Relaxed structures from a DFT study of interstitial Ti in GeSe2 (I-42d)

They can include metastable forms and reference structures, such as a clean host or a free molecule. Learned potentials proposed many of the starting structures, and made any amorphous part.

A periodic cell (Ge16Se32Ti, charge +4), relaxed in r2SCAN+rVV10:
49
Lattice="-11.5864 0 0 0 -11.5864 0 -5.7932 -5.7932 9.6418" pbc="T T T"
Se -1.042 -7.439 1.024
Se -4.747 -4.141 1.002
Se -7.414 -1.397 1.148
Se -9.953 -10.181 1.161
Se -4.467 -10.125 1.177
Se -7.469 -7.196 1.238
Se -9.914 -4.409 1.242
Se -1.313 -1.445 1.155
Ti -2.902 -5.783 1.414
Ge -5.917 -8.647 2.295
Ge -11.458 -2.931 2.267
Ge -11.345 -8.918 2.543
Ge -6.031 -2.664 2.538
Se -4.177 -7.136 3.275
Se -13.208 -4.442 3.255
Se -4.319 -12.964 3.487
Se -13.067 -10.205 3.482
Se -10.214 -13.106 3.673
Se -7.141 -10.068 3.705
Se -10.112 -7.319 3.742
Se -7.238 -4.276 3.737
Ge -14.315 -8.611 4.69
Ge -3.046 -2.965 4.679
Ge -8.749 -14.474 4.938
Ge -8.636 -8.716 4.969
Se -13.062 -13.134 5.762
Se -4.298 -10.033 5.777
Se -12.935 -7.133 5.89
Se -4.407 -4.424 5.905
Se -7.274 -13.024 6.143
Se -10.142 -4.343 6.144
Se -10.137 -10.16 6.159
Se -7.218 -7.301 6.191
Ge -14.486 -11.601 6.899
Ge -14.468 -5.792 7.123
Ge -8.712 -11.6 7.334
Ge -8.675 -5.791 7.33
Se -15.935 -13.006 8.133
Se -13.064 -10.193 8.153
Se -13.078 -15.911 8.344
Se -15.896 -7.255 8.316
Se -7.183 -15.926 8.476
Se -10.176 -7.22 8.488
Se -9.95 -12.962 8.936
Se -7.441 -10.243 8.933
Ge -17.084 -11.553 9.552
Ge -11.884 -11.64 9.554
Ge -17.253 -5.79 9.582
Ge -11.693 -5.772 9.595

A periodic cell (Ge16Se32Ti, charge +2, atomic moments summing to 1.6 μB), relaxed in r2SCAN+rVV10 with forces of up to 0.13 eV/Å left:
49
Lattice="-11.5864 0 0 0 -11.5864 0 -5.7932 -5.7932 9.6418" pbc="T T T"
Ge -0.069 -11.5 0.006
Ge -5.936 -11.361 0.127
Ge -11.417 -6.013 0.145
Se -4.212 -4.278 1
Se -10.133 -4.308 1.144
Se -1.586 -1.492 1.065
Se -7.169 -7.206 1.242
Se -7.238 -1.453 1.161
Se -10.209 -10.176 1.319
Se -4.371 -10.122 1.363
Se -1.395 -7.27 1.367
Ge -11.682 -2.958 2.326
Ge -5.694 -2.839 2.293
Ge -5.796 -8.635 2.534
Ge -11.576 -8.721 2.598
Se -10.188 -13.055 3.435
Se -7.173 -4.354 3.375
Se -4.31 -13.018 3.577
Se -13.086 -4.396 3.567
Se -7.255 -10.1 3.721
Se -13.011 -10.135 3.804
Se -10.128 -7.237 3.781
Se -4.378 -7.229 3.769
Ge -8.653 -2.91 4.537
Ge -2.902 -2.918 4.785
Ge -14.516 -8.694 4.95
Ge -8.668 -8.67 4.955
Se -7.243 -13.057 5.764
Se -10.064 -4.31 5.805
Se -13.051 -13.064 5.989
Se -4.349 -4.326 6.012
Se -4.361 -10.2 6.091
Se -13.084 -7.23 6.13
Se -10.008 -9.963 6.498
Se -7.295 -7.39 6.495
Ge -8.688 -11.864 7.171
Ge -8.663 -5.547 7.218
Ge -14.489 -11.67 7.252
Ge -14.503 -5.713 7.284
Se -10.438 -6.849 8.196
Se -6.987 -10.56 8.256
Se -13.024 -10.23 8.44
Se -13.141 -15.763 8.499
Se -7.279 -15.748 8.511
Se -15.818 -13.202 8.511
Se -10.118 -13.221 8.453
Se -15.951 -7.134 8.507
Ti -8.647 -8.675 8.67
Ge -11.522 -11.656 9.572

A periodic cell (Ge16Se32Ti, atomic moments summing to 1.6 μB), relaxed in r2SCAN+rVV10 with forces of up to 0.12 eV/Å left:
49
Lattice="-11.5864 0 0 0 -11.5864 0 -5.7932 -5.7932 9.6418" pbc="T T T"
Ge -5.774 -5.915 0.003
Ge -5.941 -11.423 0.1
Ge -11.441 -6.009 0.052
Ge -11.592 -11.383 0.461
Se -4.175 -4.302 0.978
Se -1.904 -1.797 1.029
Se -10.195 -4.319 1.1
Se -7.248 -1.507 1.135
Se -9.839 -9.702 1.218
Se -7.302 -7.353 1.182
Se -4.434 -10.164 1.397
Se -1.329 -7.235 1.394
Ge -11.843 -3.036 2.253
Ge -5.691 -2.89 2.276
Ge -5.856 -8.64 2.541
Ge -11.362 -8.608 2.577
Se -10.288 -13.092 3.299
Se -7.224 -4.404 3.314
Se -4.386 -13.092 3.673
Se -12.889 -10.097 3.654
Se -4.34 -7.214 3.66
Se -13.067 -4.484 3.691
Se -7.227 -10.048 3.879
Se -10.123 -7.124 3.98
Ge -8.72 -2.914 4.438
Ge -14.434 -8.689 4.821
Ge -2.912 -2.981 4.822
Ge -8.658 -8.6 5.08
Se -7.299 -13.034 5.613
Se -10.04 -4.26 5.85
Se -13.047 -13.059 5.939
Se -4.3 -10.166 5.969
Se -13.086 -7.241 6.093
Se -4.369 -4.354 6.066
Se -10.045 -9.988 6.51
Se -7.281 -7.371 6.625
Ge -8.716 -11.927 7.15
Ge -14.466 -11.632 7.186
Ge -14.57 -5.807 7.331
Ge -8.576 -5.406 7.32
Se -6.976 -10.573 8.13
Se -10.357 -6.825 8.193
Se -13.115 -15.833 8.425
Se -15.808 -13.17 8.397
Se -13.019 -10.245 8.441
Se -10.149 -13.255 8.473
Se -7.174 -15.663 8.572
Ti -8.69 -8.735 8.673
Se -15.987 -7.063 8.665

A periodic cell (Ge16Se32Ti, charge -2), relaxed in r2SCAN+rVV10 with forces of up to 0.16 eV/Å left:
49
Lattice="-11.5864 0 0 0 -11.5864 0 -5.7932 -5.7932 9.6418" pbc="T T T"
Ge -6.019 -11.522 0.227
Ge -11.581 -11.39 0.415
Se -3.868 -4.556 0.606
Se -1.837 -1.879 0.957
Se -9.81 -9.671 1.074
Se -1.283 -7.113 1.249
Se -7.316 -1.537 1.274
Se -4.481 -10.167 1.41
Se -7.213 -7.083 1.36
Se -10.08 -4.377 1.376
Ge -5.729 -3.183 2.305
Ge -11.815 -3.051 2.302
Ge -11.309 -8.524 2.403
Ge -5.856 -8.602 2.548
Se -10.401 -13.071 3.428
Se -12.827 -10.027 3.461
Se -4.26 -7.191 3.598
Se -7.472 -4.416 3.618
Se -4.562 -13.096 3.667
Se -13.185 -4.438 3.664
Se -7.207 -10.042 3.877
Se -10.088 -7.139 3.911
Ge -14.298 -8.626 4.722
Ge -8.828 -2.854 4.669
Ge -3.038 -2.885 4.766
Ge -8.748 -8.691 5.082
Se -7.44 -12.93 5.724
Se -13.071 -13.055 5.845
Se -4.169 -10.104 5.813
Se -10.255 -4.29 5.972
Se -13.018 -7.198 6.081
Se -4.363 -4.349 6.091
Se -9.913 -10.071 6.617
Se -7.391 -7.33 6.552
Ge -14.403 -11.569 7.111
Ge -14.573 -5.827 7.337
Ge -8.72 -5.418 7.342
Ge -8.549 -12.164 7.798
Se -10.671 -13.499 8.134
Se -6.505 -10.107 8.056
Se -15.808 -13.022 8.343
Se -13.071 -15.904 8.44
Se -10.314 -6.916 8.375
Se -7.238 -15.692 8.526
Se -13.023 -10.237 8.477
Ti -8.568 -8.898 8.606
Se -16.027 -7.119 8.604
Ge -11.494 -11.816 9.469
Ge -17.161 -11.568 9.634

A periodic cell (Ge16Se32Ti, charge -2, atomic moments summing to 1.5 μB), relaxed in r2SCAN+rVV10 with forces of up to 0.11 eV/Å left:
49
Lattice="-11.5864 0 0 0 -11.5864 0 -5.7932 -5.7932 9.6418" pbc="T T T"
Ge -11.36 -5.782 0.011
Ge -5.98 -11.477 0.157
Ge -11.597 -11.418 0.493
Se -3.99 -4.656 0.661
Se -1.893 -1.916 1.003
Se -9.83 -9.665 1.052
Se -1.284 -7.113 1.265
Se -7.319 -1.446 1.259
Se -4.467 -10.136 1.384
Se -7.253 -7.129 1.355
Se -10.083 -4.37 1.399
Ge -5.701 -3.043 2.214
Ge -11.815 -3.043 2.328
Ge -11.318 -8.533 2.407
Ge -5.858 -8.612 2.544
Se -10.352 -13.068 3.453
Se -12.834 -10.049 3.456
Se -7.328 -4.347 3.504
Se -4.285 -7.191 3.611
Se -4.534 -13.099 3.674
Se -13.166 -4.443 3.713
Se -7.22 -10.057 3.861
Se -10.097 -7.143 3.921
Ge -14.325 -8.65 4.707
Ge -8.706 -2.806 4.654
Ge -3.04 -2.922 4.808
Ge -8.729 -8.686 5.076
Se -4.213 -10.106 5.807
Se -13.101 -13.036 5.851
Se -7.386 -12.921 5.864
Se -10.107 -4.309 5.898
Se -13.056 -7.229 6.082
Se -4.412 -4.356 6.112
Se -7.336 -7.342 6.532
Se -9.95 -10.052 6.576
Ge -14.453 -11.565 7.12
Ge -14.593 -5.832 7.338
Ge -8.657 -5.461 7.346
Ge -8.667 -12.045 7.813
Se -6.505 -10.162 8.047
Se -10.684 -13.519 8.103
Se -10.317 -6.944 8.32
Se -13.068 -15.883 8.381
Se -15.776 -13.052 8.395
Se -13.034 -10.237 8.457
Se -7.231 -15.732 8.588
Ti -8.55 -8.871 8.587
Se -16.03 -7.11 8.633
Ge -11.566 -11.859 9.453

A periodic cell (Ge16Se32Ti, charge -4), relaxed in r2SCAN+rVV10:
49
Lattice="-11.5864 0 0 0 -11.5864 0 -5.7932 -5.7932 9.6418" pbc="T T T"
Ge -6.13 -11.654 0.212
Ge -11.562 -11.18 0.372
Se -3.765 -4.776 0.679
Se -1.859 -1.836 1.024
Se -4.466 -10.16 1.103
Se -9.707 -9.648 1.153
Se -7.122 -7.097 1.256
Se -10.051 -4.332 1.322
Se -1.199 -7.075 1.354
Se -7.561 -12.59 1.771
Ge -6.034 -3.029 1.901
Ge -11.792 -3.047 2.308
Ge -5.792 -8.661 2.437
Ge -11.203 -8.494 2.467
Se -12.762 -10.06 3.419
Se -10.401 -13.154 3.549
Se -4.625 -13.225 3.459
Se -4.189 -7.259 3.485
Se -7.402 -4.447 3.496
Se -13.162 -4.479 3.619
Se -7.15 -9.878 3.963
Se -10.082 -7.08 4.007
Ge -3.106 -2.944 4.618
Ge -14.297 -8.708 4.657
Ge -8.773 -3.011 4.701
Ge -8.654 -8.514 5.252
Se -7.411 -12.967 5.633
Se -13.148 -13.164 5.817
Se -4.164 -10.193 5.76
Se -4.415 -4.428 5.937
Se -13.062 -7.268 6.023
Se -10.075 -4.359 6.119
Se -9.83 -10.081 6.602
Se -7.54 -7.196 6.861
Ge -14.411 -11.636 7.109
Ge -14.588 -5.811 7.25
Ge -8.485 -12.187 7.693
Se -10.664 -13.429 7.902
Se -6.525 -10.017 8.12
Ge -8.832 -5.205 8.088
Se -13.011 -15.962 8.318
Se -6.824 -15.462 8.344
Se -15.922 -13.049 8.266
Se -13.021 -10.242 8.425
Se -15.986 -7.004 8.645
Ti -8.638 -8.832 8.73
Se -10.877 -7.629 8.688
Ge -11.406 -11.797 9.379
Ge -17.171 -11.544 9.62

A periodic cell (Ge16Se32Ti, charge -3, atomic moments summing to 2.2 μB), relaxed in r2SCAN+rVV10 with forces of up to 0.11 eV/Å left:
49
Lattice="-11.5864 0 0 0 -11.5864 0 -5.7932 -5.7932 9.6418" pbc="T T T"
Ge -5.993 -11.516 0.17
Ge -11.587 -11.436 0.582
Se -4.018 -4.623 0.768
Se -9.826 -9.58 0.995
Se -1.827 -1.997 0.966
Se -1.324 -7.084 1.097
Se -4.474 -10.11 1.335
Se -7.261 -7.099 1.363
Se -10.085 -4.422 1.407
Se -7.416 -1.323 1.383
Ge -5.831 -3.035 2.214
Ge -11.333 -8.446 2.322
Ge -11.817 -3.083 2.33
Ge -5.852 -8.597 2.52
Se -12.814 -10.011 3.375
Se -10.345 -13.114 3.482
Se -4.53 -13.138 3.621
Se -4.26 -7.171 3.564
Se -7.357 -4.344 3.627
Se -7.226 -10.003 3.826
Se -10.179 -7.032 3.83
Se -13.1 -4.479 3.787
Ge -14.29 -8.625 4.645
Ge -8.747 -14.415 4.783
Ge -3.04 -2.946 4.776
Ge -8.791 -8.604 5.006
Se -4.158 -10.128 5.695
Se -13.091 -13.06 5.824
Se -7.403 -12.935 5.974
Se -10.144 -4.341 6.025
Se -13.076 -7.232 6.099
Se -4.409 -4.36 6.111
Se -9.911 -10.099 6.469
Se -7.38 -7.387 6.572
Ge -14.408 -11.536 7.08
Ge -14.613 -5.831 7.363
Ge -8.686 -5.546 7.437
Ge -8.604 -12.03 7.968
Se -6.365 -10.126 7.953
Se -10.675 -13.399 8.115
Se -13.052 -15.902 8.38
Se -15.669 -13.048 8.382
Se -13.022 -10.179 8.438
Se -10.322 -7.066 8.408
Ti -8.573 -9.102 8.453
Se -7.248 -15.803 8.656
Se -16.033 -7.111 8.662
Ge -11.568 -11.774 9.51
Ge -17.117 -11.571 9.568

A periodic cell (Ge16Se32Ti, charge -1, atomic moments summing to 0.9 μB), relaxed in r2SCAN+rVV10 with forces of up to 0.16 eV/Å left:
49
Lattice="-11.5864 0 0 0 -11.5864 0 -5.7932 -5.7932 9.6418" pbc="T T T"
Ge -5.903 -11.532 0.101
Ge -11.558 -11.506 0.501
Se -9.861 -9.673 1.01
Se -4.268 -4.46 0.967
Se -1.881 -2.019 0.968
Se -1.28 -7.079 1.134
Se -7.272 -1.549 1.158
Se -7.398 -7.241 1.347
Se -4.473 -10.156 1.371
Se -10.044 -4.392 1.415
Ge -11.354 -8.515 2.34
Ge -11.783 -3.068 2.339
Ge -5.737 -2.939 2.322
Ge -5.915 -8.66 2.529
Se -12.866 -10.044 3.368
Se -10.315 -13.044 3.462
Se -4.411 -13.092 3.627
Se -4.332 -7.221 3.556
Se -7.239 -4.242 3.626
Se -7.276 -10.103 3.845
Se -10.125 -7.108 3.829
Se -13.083 -4.478 3.761
Ge -14.353 -8.671 4.637
Ge -8.728 -14.292 4.787
Ge -2.949 -2.961 4.831
Ge -8.786 -8.666 4.997
Se -4.2 -10.198 5.698
Se -13.035 -13.038 5.867
Se -13.069 -7.272 6.026
Se -10.029 -4.331 5.96
Se -7.445 -12.791 6.113
Se -4.372 -4.331 6.128
Se -10.171 -9.981 6.399
Se -7.316 -7.411 6.433
Ge -14.431 -11.581 7.095
Ge -14.554 -5.85 7.302
Ge -8.579 -5.566 7.376
Ge -8.861 -11.694 7.754
Se -6.38 -10.039 8.028
Se -10.565 -13.321 8.312
Se -10.263 -7.035 8.31
Se -12.997 -15.936 8.354
Se -15.722 -13.079 8.377
Se -13.097 -10.178 8.459
Se -7.186 -15.822 8.631
Ti -8.614 -9.176 8.63
Se -15.948 -7.139 8.632
Ge -11.738 -11.765 9.616
Ge -17.093 -11.559 9.588

A periodic cell (Ge16Se32Ti, charge -1, atomic moments summing to 2.2 μB), relaxed in r2SCAN+rVV10 with forces of up to 0.14 eV/Å left:
49
Lattice="-11.5864 0 0 0 -11.5864 0 -5.7932 -5.7932 9.6418" pbc="T T T"
Ge -11.395 -5.749 0.079
Ge -6.005 -11.403 0.183
Se -3.936 -4.667 0.761
Se -1.581 -1.551 1.022
Se -10.178 -10.186 1.137
Se -1.369 -7.165 1.228
Se -7.365 -1.36 1.263
Se -4.425 -10.118 1.389
Se -7.191 -7.098 1.423
Se -10.05 -4.367 1.466
Ge -5.715 -2.984 2.171
Ge -11.516 -8.659 2.385
Ge -11.649 -2.907 2.392
Ge -5.835 -8.64 2.574
Se -7.276 -4.289 3.548
Se -10.252 -12.972 3.563
Se -4.472 -13.018 3.583
Se -12.923 -10.091 3.616
Se -13.174 -4.301 3.553
Se -10.053 -7.288 3.667
Se -4.327 -7.234 3.74
Se -7.217 -10.125 3.815
Ge -8.66 -14.373 4.718
Ge -3.028 -14.42 4.765
Ge -14.374 -8.664 4.84
Ge -8.76 -8.769 5.008
Se -10.187 -4.284 5.803
Se -4.198 -10.2 5.922
Se -13.069 -13.091 5.954
Se -7.335 -12.979 6.005
Se -4.385 -4.341 6.014
Se -13.014 -7.201 6.106
Se -7.422 -7.346 6.446
Se -9.958 -10.056 6.586
Ge -14.408 -11.623 7.246
Ge -8.81 -5.542 7.211
Ge -14.508 -5.726 7.267
Ge -8.63 -11.986 7.88
Se -10.628 -13.489 8.148
Se -6.485 -10.05 8.157
Se -13.069 -15.785 8.408
Se -7.288 -15.795 8.442
Se -15.996 -7.221 8.377
Se -10.38 -6.939 8.369
Se -15.801 -13.062 8.523
Se -12.987 -10.241 8.521
Ti -8.611 -8.83 8.56
Ge -11.49 -11.838 9.526
Ge -5.882 -5.779 9.558

A periodic cell (Ge16Se32Ti, charge +1, atomic moments summing to 0.9 μB), relaxed in r2SCAN+rVV10 with forces of up to 0.10 eV/Å left:
49
Lattice="-11.5864 0 0 0 -11.5864 0 -5.7932 -5.7932 9.6418" pbc="T T T"
Ge -5.964 -11.43 0.12
Ge -11.396 -5.994 0.086
Ge -11.566 -11.409 0.378
Se -4.215 -4.303 0.991
Se -1.815 -1.766 1.021
Se -10.157 -4.295 1.115
Se -7.273 -1.513 1.143
Se -9.884 -9.771 1.211
Se -7.293 -7.318 1.189
Se -4.428 -10.166 1.372
Se -1.319 -7.224 1.38
Ge -11.817 -3.06 2.292
Ge -5.705 -2.863 2.298
Ge -5.847 -8.64 2.52
Ge -11.383 -8.629 2.568
Se -10.297 -13.096 3.326
Se -7.218 -4.382 3.343
Se -4.327 -7.221 3.637
Se -4.36 -13.076 3.653
Se -12.899 -10.106 3.655
Se -13.091 -4.482 3.69
Se -7.22 -10.054 3.851
Se -10.114 -7.145 3.944
Ge -8.723 -2.908 4.474
Ge -14.438 -8.689 4.816
Ge -2.917 -2.966 4.841
Ge -8.654 -8.614 5.058
Se -7.313 -13.017 5.657
Se -13.033 -13.053 5.947
Se -10.039 -4.291 5.858
Se -4.31 -10.161 5.966
Se -13.076 -7.236 6.069
Se -4.387 -4.344 6.065
Se -10.038 -9.975 6.528
Se -7.299 -7.391 6.643
Ge -8.734 -11.905 7.164
Ge -14.473 -11.63 7.169
Ge -14.557 -5.799 7.292
Ge -8.576 -5.429 7.324
Se -6.992 -10.576 8.164
Se -10.362 -6.833 8.203
Se -13.097 -15.849 8.41
Se -15.843 -13.157 8.371
Se -13.047 -10.232 8.436
Se -10.158 -13.238 8.471
Se -7.17 -15.681 8.566
Se -15.962 -7.081 8.625
Ti -8.68 -8.728 8.756
Ge -11.593 -11.694 9.618

A periodic cell (Ge16Se32Ti, charge +1, atomic moments summing to 2.2 μB), relaxed in r2SCAN+rVV10 with forces of up to 0.15 eV/Å left:
49
Lattice="-11.5864 0 0 0 -11.5864 0 -5.7932 -5.7932 9.6418" pbc="T T T"
Ge -0.084 -11.473 0.009
Ge -5.918 -11.384 0.117
Ge -11.458 -6.003 0.102
Se -4.171 -4.304 0.982
Se -1.631 -1.5 1.027
Se -10.167 -4.322 1.143
Se -7.212 -1.477 1.156
Se -10.204 -10.131 1.309
Se -7.162 -7.242 1.262
Se -4.375 -10.14 1.389
Se -1.404 -7.261 1.37
Ge -11.702 -2.938 2.301
Ge -5.682 -2.894 2.29
Ge -11.564 -8.69 2.603
Ge -5.794 -8.652 2.564
Se -10.193 -13.036 3.392
Se -7.203 -4.392 3.369
Se -4.329 -13.039 3.595
Se -13.077 -4.388 3.571
Se -7.261 -10.104 3.746
Se -12.984 -10.131 3.807
Se -10.122 -7.204 3.783
Se -4.368 -7.222 3.774
Ge -8.662 -2.902 4.5
Ge -2.902 -2.921 4.786
Ge -14.494 -8.688 4.945
Ge -8.68 -8.657 4.986
Se -7.241 -13.064 5.711
Se -10.082 -4.254 5.794
Se -13.053 -13.069 5.991
Se -4.337 -4.339 6.016
Se -4.33 -10.191 6.099
Se -13.071 -7.227 6.142
Se -10.018 -9.962 6.53
Se -7.322 -7.385 6.538
Ge -8.683 -11.886 7.176
Ge -8.675 -5.494 7.216
Ge -14.48 -11.678 7.274
Ge -14.496 -5.717 7.303
Se -6.967 -10.526 8.2
Se -10.407 -6.852 8.198
Se -10.146 -13.263 8.44
Se -13.144 -15.762 8.52
Se -7.243 -15.696 8.485
Se -15.812 -13.213 8.52
Se -13.014 -10.241 8.455
Se -15.96 -7.126 8.515
Ti -8.683 -8.693 8.688
Ge -11.507 -11.687 9.586

A periodic cell (Ge16Se32Ti, charge +3, atomic moments summing to 0.9 μB), relaxed in r2SCAN+rVV10 with forces of up to 0.10 eV/Å left:
49
Lattice="-11.5864 0 0 0 -11.5864 0 -5.7932 -5.7932 9.6418" pbc="T T T"
Se -1.046 -7.498 0.98
Se -4.747 -4.089 0.965
Se -9.968 -10.214 1.182
Se -4.443 -10.131 1.178
Se -7.426 -7.22 1.224
Se -9.952 -4.384 1.241
Se -1.348 -1.452 1.154
Se -7.404 -1.379 1.157
Ti -2.893 -5.781 1.4
Ge -5.865 -8.642 2.325
Ge -11.51 -2.932 2.307
Ge -11.362 -8.902 2.526
Ge -6.019 -2.683 2.517
Se -13.15 -4.439 3.34
Se -4.238 -7.129 3.366
Se -4.325 -12.998 3.525
Se -13.065 -10.179 3.516
Se -10.196 -13.089 3.645
Se -7.164 -10.075 3.669
Se -10.118 -7.321 3.731
Se -7.243 -4.276 3.725
Ge -14.37 -8.606 4.703
Ge -3.004 -2.98 4.699
Ge -8.75 -14.464 4.917
Ge -8.633 -8.719 4.945
Se -13.05 -13.122 5.786
Se -4.322 -10.054 5.799
Se -12.963 -7.165 5.918
Se -4.401 -4.405 5.932
Se -7.265 -13.03 6.116
Se -10.13 -10.165 6.126
Se -7.216 -7.284 6.147
Se -10.144 -4.34 6.115
Ge -14.485 -11.599 6.915
Ge -14.474 -5.791 7.138
Ge -8.696 -11.596 7.313
Ge -8.674 -5.788 7.294
Se -15.931 -12.999 8.152
Se -13.059 -10.192 8.16
Se -15.898 -7.242 8.347
Se -13.067 -15.926 8.359
Se -7.184 -15.931 8.442
Se -10.156 -7.215 8.464
Se -9.957 -12.951 8.89
Se -7.412 -10.236 8.875
Ge -17.107 -11.559 9.569
Ge -11.857 -11.624 9.563
Ge -17.287 -5.792 9.596
Ge -11.664 -5.781 9.601

A periodic cell (Ge16Se32Ti, charge -1, atomic moments summing to 0.9 μB), relaxed in r2SCAN+rVV10 with forces of up to 0.13 eV/Å left:
49
Lattice="-11.5864 0 0 0 -11.5864 0 -5.7932 -5.7932 9.6418" pbc="T T T"
Ge -0.128 -11.545 0.096
Ge -5.767 -11.488 0.493
Se -10.024 -4.476 0.932
Se -7.658 -2.013 0.946
Se -4.039 -9.681 1.032
Se -7.081 -7.096 1.13
Se -1.487 -1.577 1.15
Se -1.58 -7.224 1.341
Se -10.274 -10.178 1.363
Se -4.252 -4.388 1.353
Ge -5.547 -8.511 2.327
Ge -5.995 -3.085 2.3
Ge -11.518 -2.974 2.287
Ge -11.696 -8.658 2.513
Se -4.517 -13.09 3.435
Se -7.056 -10.027 3.375
Se -10.205 -13.132 3.604
Se -10.118 -7.228 3.561
Se -13.013 -4.271 3.602
Se -7.27 -4.505 3.738
Se -13.066 -10.074 3.836
Se -4.342 -7.091 3.819
Ge -8.556 -8.677 4.643
Ge -2.927 -14.337 4.762
Ge -8.735 -2.995 4.804
Ge -2.997 -8.641 4.98
Se -9.984 -10.237 5.664
Se -7.226 -13.085 5.839
Se -4.264 -4.338 5.943
Se -7.274 -7.287 6.036
Se -13.218 -12.831 6.06
Se -10.16 -4.369 6.098
Se -4.39 -9.972 6.348
Se -13.138 -7.417 6.469
Ge -8.625 -11.611 7.052
Ge -8.772 -5.873 7.3
Ge -14.39 -5.537 7.362
Ge -14.665 -11.727 7.681
Se -12.187 -10.1 7.993
Se -16.351 -13.354 8.273
Se -9.936 -13.08 8.341
Se -16.056 -7.016 8.307
Se -7.228 -15.949 8.356
Se -7.287 -10.225 8.418
Se -12.965 -15.805 8.581
Ti -14.413 -9.179 8.59
Se -10.176 -7.145 8.619
Ge -5.907 -11.792 9.588
Ge -11.312 -11.584 9.57

A periodic cell (Ge16Se32Ti, charge -2), relaxed in r2SCAN+rVV10 with forces of up to 0.15 eV/Å left:
49
Lattice="-11.5864 0 0 0 -11.5864 0 -5.7932 -5.7932 9.6418" pbc="T T T"
Ge -5.773 -5.632 0.027
Ge -11.422 -5.68 0.669
Se -9.818 -3.842 0.91
Se -4.499 -10.076 0.954
Se -7.405 -1.427 0.955
Se -7.239 -7.117 1.158
Se -1.707 -7.833 1.31
Se -4.421 -4.148 1.32
Se -1.267 -1.544 1.343
Se -10.228 -10.31 1.421
Ge -5.901 -8.713 2.287
Ge -5.982 -2.667 2.406
Ge -11.215 -2.872 2.49
Ge -11.925 -9.302 2.803
Ti -12.103 -6.747 3.104
Se -9.679 -6.903 3.449
Se -13.642 -10.799 3.533
Se -7.341 -10.1 3.55
Se -7.354 -4.203 3.612
Se -4.94 -12.698 3.748
Se -4.479 -7.443 3.661
Se -12.384 -4.454 3.831
Se -10.103 -12.91 3.907
Ge -3.021 -2.659 4.248
Ge -3.107 -9.072 4.744
Ge -8.645 -8.554 4.807
Ge -8.573 -14.339 5.01
Se -13.082 -7.387 5.551
Se -4.402 -4.339 5.575
Se -13.338 -13.186 6.138
Se -10.007 -10.054 6.077
Se -7.137 -7.233 6.084
Se -7.135 -12.937 6.283
Se -4.484 -10.149 6.325
Se -9.966 -4.187 6.281
Ge -14.573 -5.681 6.808
Ge -8.598 -5.823 7.289
Ge -14.6 -11.71 7.402
Ge -8.57 -11.462 7.444
Se -13.052 -15.947 8.077
Se -15.796 -7.202 8.177
Se -10.19 -12.882 8.44
Se -13.053 -10.121 8.361
Se -10.16 -7.233 8.392
Se -7.142 -16.049 8.534
Se -16.008 -12.955 8.82
Se -7.198 -10.162 8.834
Ge -11.726 -5.783 9.449
Ge -17.243 -5.927 9.641

A periodic cell (Ge16Se32Ti, charge -2, atomic moments summing to 1.4 μB), relaxed in r2SCAN+rVV10 with forces of up to 0.10 eV/Å left:
49
Lattice="-11.5864 0 0 0 -11.5864 0 -5.7932 -5.7932 9.6418" pbc="T T T"
Ge -11.517 -5.616 0.682
Se -4.425 -10.086 0.951
Se -9.816 -3.822 0.968
Se -7.363 -1.443 1.004
Se -1.665 -7.865 1.22
Se -7.215 -7.16 1.163
Se -4.417 -4.209 1.28
Se -1.271 -1.486 1.259
Se -10.224 -10.271 1.434
Ge -5.853 -8.744 2.287
Ge -5.96 -2.766 2.393
Ge -11.233 -2.761 2.453
Ge -11.928 -9.22 2.799
Ti -12.184 -6.637 3.083
Se -9.812 -6.797 3.314
Se -7.303 -10.105 3.535
Se -4.717 -12.788 3.602
Se -13.584 -10.771 3.602
Se -7.33 -4.241 3.642
Se -4.422 -7.463 3.653
Se -12.567 -4.25 3.775
Se -10.087 -12.867 3.903
Ge -3.079 -14.333 4.593
Ge -8.714 -8.515 4.71
Ge -3.076 -9.071 4.796
Ge -8.6 -14.357 4.989
Se -13.04 -7.369 5.58
Se -4.436 -4.425 5.709
Se -9.993 -10.074 6.039
Se -7.151 -7.247 6.022
Se -13.324 -13.174 6.239
Se -7.138 -12.978 6.24
Se -9.999 -4.233 6.224
Se -4.516 -10.149 6.33
Ge -14.509 -5.78 6.888
Ge -8.588 -5.845 7.236
Ge -8.578 -11.472 7.397
Ge -14.655 -11.668 7.469
Se -13.041 -16.004 8.157
Se -15.824 -7.215 8.232
Se -10.17 -12.942 8.407
Se -13.036 -10.136 8.371
Se -10.125 -7.261 8.382
Se -7.163 -16.014 8.458
Se -7.261 -10.139 8.796
Se -16.055 -12.913 8.867
Ge -11.655 -5.823 9.493
Ge -11.557 -11.497 9.633
Ge -17.253 -5.833 9.622

A periodic cell (Ge16Se32Ti, charge -3, atomic moments summing to 0.8 μB), relaxed in r2SCAN+rVV10 with forces of up to 0.12 eV/Å left:
49
Lattice="-11.5864 0 0 0 -11.5864 0 -5.7932 -5.7932 9.6418" pbc="T T T"
Ge -5.891 -5.615 0.139
Se -1.224 -7.227 0.837
Se -10.219 -10.171 0.934
Se -4.56 -10.003 1.078
Se -10.141 -4.306 1.241
Se -1.516 -1.467 1.232
Se -7.327 -1.482 1.295
Se -7.226 -7.025 1.47
Se -4.517 -4.428 1.7
Ge -11.469 -8.628 2.229
Ge -11.685 -2.89 2.486
Ge -5.908 -8.905 2.742
Ge -5.868 -2.686 2.691
Se -3.417 -7.173 3.098
Se -7.717 -10.42 3.221
Se -10.135 -12.98 3.538
Se -12.76 -10.128 3.517
Se -10.103 -7.266 3.636
Ti -5.672 -6.386 3.654
Se -13.087 -4.221 3.748
Se -7.444 -4.227 3.703
Se -4.359 -12.947 3.831
Ge -8.575 -8.817 4.704
Ge -14.206 -8.664 4.707
Ge -8.975 -14.401 5.055
Ge -14.45 -14.389 5.332
Se -6.763 -7.577 5.602
Se -4.736 -4.918 5.705
Se -12.723 -12.49 5.752
Se -4.178 -9.933 5.967
Se -7.392 -12.958 6.111
Se -10.113 -9.965 6.133
Se -12.959 -7.273 6.16
Se -10.475 -3.917 6.421
Ge -9.001 -5.957 6.828
Ge -14.205 -11.357 7.096
Ge -14.725 -5.99 7.099
Ge -8.725 -11.448 7.329
Se -15.678 -12.882 8.198
Se -7.538 -16.12 8.312
Se -13.28 -16.043 8.313
Se -7.131 -10.036 8.383
Se -13.003 -9.891 8.548
Se -10.327 -7.266 8.533
Se -16.001 -7.36 8.573
Se -10.146 -12.821 8.659
Ge -17.162 -11.496 9.451
Ge -6.001 -5.819 9.49
Ge -11.73 -5.795 9.63
